DFT results

Formula  Space group  Case  Theory  Remark  Result  observed
Hf2Ni3CuGa2  P3m1  +1.5% uniaxial strain along [0001]  r2SCAN meta-GGA  -  mean transverse normal strain -0.344 %  -
LiGaS2  I-42d  -  rSCAN  -  theoretical direct band gap 3.610 eV  LiGaS2 (Pna21): optical gap 4.02 eV (at 80 K, from a Tauc plot of absorption, on a single crystal)
RhSb2  P21/c  -1.2% uniaxial strain along [100]  CAM-B3LYP  -  theoretical direct band gap 2.484 eV  -
monoclinic ZnMg₄Se₂Te₃  Cm  -  GGA-PBEsol  -  orientationally averaged effective hole mass (harmonic average) 0.585 m0  -
tetragonal CuZnAg₈La₁₀  I4/mmm  -  r2SCAN meta-GGA  -  enthalpy of formation -0.25 eV atom⁻¹  -
monoclinic Y₆AsBi₃Sb₂  C2  +3% uniaxial strain along [100]  GGA-PBEsol  -  atomic volume 28.8 Å³/atom  -
cubic AlCuC₄N₄  P4̄3m  -  GGA-PBEsol  doubtful  orientationally averaged effective hole mass (harmonic average) 4.379 m0  -
Hf3Zr3GaBi2  P-62m  +3% biaxial strain in the (11-20) plane  r2SCAN meta-GGA  -  atomic volume 23.1 Å³/atom  -